First-principles data

r2SCAN+rVV10 run on PN5S3F2 (R3m), (13-41) surface finished: surface formation energy = 0.1 J m⁻²
r²SCAN run on SnInO2 (#166), neutral O monovacancy finished: vacancy-induced change in total magnetic moment = 0.00 μB
r²SCAN run on Sb2Te2S (#166) finished: high-frequency dielectric constant ε∞ (r2SCAN) = 24.42
HSE run on Ni2Ge3O8 (#12) finished: ΔEf = -1.6 eV atom⁻¹
r²SCAN run on Ga6CuPd2 (#164) finished: bulk elastic modulus = 105 GPa
r²SCAN run on Pr2Al2Ge (Immm) (remark: 4f moments left out) finished: highest magnetic moment on any atom = 0.12 μB, magnetization = 0.07 T, absolute value of the spin polarization at EF = 15 %, lowest energy among non-FM spin configurations, referenced to FM = 5 meV per magnetic atom
r2SCAN+rVV10 run on In3Mg (#221), (111) surface plane finished: workfunction = 3.9 eV
G₀W₀@r2SCAN run on SrTa2O6 (Pnma) finished: computed G₀W₀ quasiparticle band gap = 5.35 eV [measured: band gap = 4.4 eV (powder, diffuse-reflection absorption spectroscopy)]
HSE06+D3 run on Al2SbAs (I-42d) finished: cell volume per atom = 25 Å³ per atom
r²SCAN run on wurtzite-stannite copper zinc silicon sulfide, (010) surface plane finished: surface formation energy = 0.3 J m⁻²
derived from a search for surface states (r2SCAN) run on Ge (P43212) (remark: may differ on a face or cut of like energy) finished: bulk bandgap retention at the surface with a semilocal functional = 44 %
r²SCAN run on Al31Sn (Pm-3m), (211) surface finished: surface formation energy = 1.0 J m⁻²
RPBE run on Ti2Si3 (Fmmm) finished: Ead of H using RPBE = -0.21 eV
r²SCAN run on TiCu2S4 (#74), (211) surface plane finished: workfunction = 5.7 eV
r²SCAN run on gahnite (zinc aluminate) finished: computed energy gap = 4.8 eV
r²SCAN run on IrBa2O6 (#225) finished: Wulff shape elongation = 1, Wulff shape flatness = 1, area-averaged γ of the equilibrium crystal shape (ECS) = 0.354 J m⁻², nanoparticle formation energy (size 5 nm) = -1.701 eV atom⁻¹
r²SCAN run on NiTa4B (#124), (211) surface plane, spin-paired calculation finished: surface formation energy = 2.9 J m⁻²
r²SCAN run on In3TlSe4 (#97) finished: net magnetic moment μ = 0.0 μB/atom
r2SCAN+rVV10 run on GaGeSb (#164), (01-12) surface plane finished: surface formation energy = 0.8 J m⁻²
r²SCAN run on YZr (Pbcm), (100) surface (remark: on (100), with the saddle 0.69 eV below the gas) finished: Ea(H2O(g) dissociative adsorption, r2SCAN) = 0.00 eV
r²SCAN run on Bi4As2Se3 (#164), (0001) surface plane finished: IP = 5.9 eV
r2SCAN+rVV10 run on MoRb2F8 (#62) finished: modulus of rigidity (G) = 11 GPa, Young's modulus of elasticity = 29 GPa
r2SCAN+rVV10 run on LaCO (#12) finished: bulk elastic modulus = 97 GPa
r²SCAN run on wolframite-type magnesium tungstate finished: hole polaron level above the VBM = 1.91 eV, self-trapped hole (STH) binding energy = 0.713 eV
DFT-LDA run on Ta4N5 (#87) finished: bulk elastic modulus = 330 GPa
r2SCAN+rVV10 run on LiCuInGaTe4 (I-4) finished: ΔEf = -0.5 eV atom⁻¹
the study of doping limits (r2SCAN, against HSE06's band edges) run on T2-Al2MgC2 (#164) finished: n-type pinning energy below the CBM = 0.24 eV, VBM-referenced Fermi energy at the hole-doping limit = -0.02 eV
a hydrogen-like model (on r2SCAN's band mass) run on Hg3SbO4(BO3) (Pna21), F on O's site (remark: a hydrogen-like estimate) finished: impurity donor depth below the bottom of the conduction band with the HSE06 hybrid functional = 0.02 eV, HSE06 depth of the defect's deepest level from the nearer band edge = 0.02 eV
r²SCAN run on La3Nb2N6 (I4/mmm) finished: modulus of rigidity (G) = 83 GPa, Young's modulus of elasticity = 213 GPa
r²SCAN run on Sn3Fe2Mn (#65) finished: net magnetic moment μ = 1.3 μB/atom
r²SCAN run on Sn2Ni3Y (#189), (10-10) surface plane finished: non-dissociative CH4 adsorption energy with the r2SCAN functional = -0.15 eV
r²SCAN run on Sc7In8RuF48 (R-3) (remark: the magnetic order is undecided) finished: net magnetic moment μ = 0.0 μB/atom